Computed values

MgAl2SiO6 in P-6m2 by PBE (remark: doubtful) → lattice parameter c 11.67 Å
InGa7Se7S in P3m1, +1% uniaxial strain along [11-20] by PBE+D3(BJ) → unit-cell parameter a 3.791 Å, lattice parameter c 31.95 Å, crystallographic density D<sub>x</sub> 4.930 g/cc, mean nearest-neighbor separation 2.477 Å, shortest bond length from Se to its first coordination sphere 2.484 Å, first-shell Se bond distance (max.) 2.494 Å
beta-bismuth monoiodide, biaxially strained by +0.5% in the (100) plane by optB88-vdW → E<sub>strain</sub> 0.223 meV/atom, mean in-plane normal stress in the tension-positive convention 0.162 GPa
W<sub>2</sub>MoVS<sub>8</sub> in Pmm2, no. 25, biaxially strained by -0.75% in the (010) plane by GFN1-xTB (tight binding) → electronic DOS in a window of about ±0.4 eV centered on the Fermi energy 0.372 states/eV per atom, E<sub>strain</sub> 0.979 meV/atom, mean in-plane normal stress in the tension-positive convention -1.391 GPa
AlFe<sub>3</sub>O<sub>6</sub> in R3, no. 146 by PBEsol → formation energy -1.75 eV per atom
ordered Sc<sub>0.25</sub>Ga<sub>0.25</sub>Al<sub>0.5</sub>N in Pm, no. 6, biaxially strained by +3% in the (010) plane by PET-MAD-S 1.6 (machine-learned potential) → E<sub>strain</sub> 22.86 meV/atom, mean in-plane normal stress in the tension-positive convention 10.39 GPa
NiAg<sub>2</sub>Cu<sub>4</sub> in I4mm, no. 107, biaxially strained by -4.5% in the (001) plane by EAM (force field) → cell volume per atom 13.2 Å^3/atom
ordered W<sub>0.25</sub>Mo<sub>0.75</sub>S<sub>2</sub> in Pmm2, no. 25, biaxially strained by -3% in the (010) plane by PBE+D3(BJ) → first-shell W bond distance (max.) 2.387 Å, lattice strain Δd/d<sub>0</sub> of the (010) planes 1.053 %
Pb<sub>3</sub>HfZr<sub>2</sub>O<sub>9</sub> in P3m1, no. 156 by SevenNet-l3i5 (machine-learned potential) (remark: without LO-TO splitting) → highest optical phonon frequency at Γ 751 cm⁻¹
wurtzite indium nitride in P6<sub>3</sub>mc, no. 186, +1.5% strain applied along the [1-100] axis by HSE06 → calculated min. direct gap 0.454 eV [expt.: unstrained InN (P63mc): band gap = 0.7 eV (300 K, direct)]
SrZrO<sub>2</sub>I<sub>2</sub> in P4mm, no. 99 by SevenNet-0+D3(BJ) (machine-learned potential) → single-crystal elastic constant C44 13.42 GPa, Poisson's ratio ν<sub>H</sub> in the Hill approximation 0.247
SnS2, sheet, +1.5% biaxial strain in its plane by PBEsol+D3(BJ) → conduction-band effective mass 0.36 m0
ordered GaP<sub>0.5</sub>Sb<sub>0.5</sub> in R3m, no. 160 by PBE → cell volume per atom 25.3 Å^3/atom
ordered Ta<sub>0.5</sub>Nb<sub>0.5</sub>C in P-6m2, no. 187 by MACE-MPA-0 (machine-learned potential) → bulk modulus K 285 GPa
Hf<sub>5</sub>NbC<sub>6</sub> in C2/m, no. 12, biaxially strained by +2% in the (001) plane by r2SCAN → cell volume per atom 12.6 Å^3/atom
CuAu-I-type PtMn by PBE (remark: not the ground state) → net magnetic moment μ 2.21 μ_B/atom
SnSe<sub>2</sub> (tin diselenide) in P4<sub>2</sub>/mnm, no. 136 by PET-OMat-S (machine-learned potential) → cell volume per atom 29.0 Å^3/atom [expt.: SnSe2 (P-3m1): volume = 25.73 Å³/atom (diffraction)]
TlCuZrN<sub>2</sub> in P-4m2, no. 115, in the unit cell of TlCuTiN<sub>2</sub> by BLYP (remark: doubtful: the gap is so narrow that the bands may be crossed or inverted) → calculated E<sub>gap</sub> 0.13 eV
LiNb<sub>4</sub>O<sub>5</sub>F in P4/mmm, no. 123 by SevenNet-l3i5 (machine-learned potential) → cell volume per atom 13.3 Å^3/atom
ramsdellite manganese dioxide in Pnma, no. 62 by PBE+D3(BJ) (remark: not the ground state) → net magnetic moment μ 1.00 μ_B/atom
Co2TiO4 in Imma by PBE+U → unit-cell parameter a 5.955 Å, b 6.013 Å, lattice parameter c 8.615 Å
Co<sub>3</sub>Ni<sub>4</sub>Al<sub>4</sub> in P3m1, no. 156 by MACE-MPA-0 (machine-learned potential) (remark: without LO-TO splitting) → highest optical phonon frequency at Γ 363 cm⁻¹
InGa<sub>3</sub>Al<sub>2</sub>P<sub>6</sub> in Cm, no. 8 by r2SCAN → formation energy -0.55 eV per atom
stannite-type copper manganese tin sulfide, biaxially strained by -0.75% in the (100) plane by PET-OMat-S (machine-learned potential) → cell volume per atom 20.5 Å^3/atom